Simulation summary

At the DFT-HSE06 level, CaN2Si (space group No. 61) shows a computed direct band gap of 4.75 eV and a computed band gap with SOC of 4.75 eV. When it is measured, the optical gap is 4.16 eV (orthorhombic, powder, diffuse reflection spectrum) and the optical gap is 4.5 eV (at an unstated temperature, by diffuse reflectance).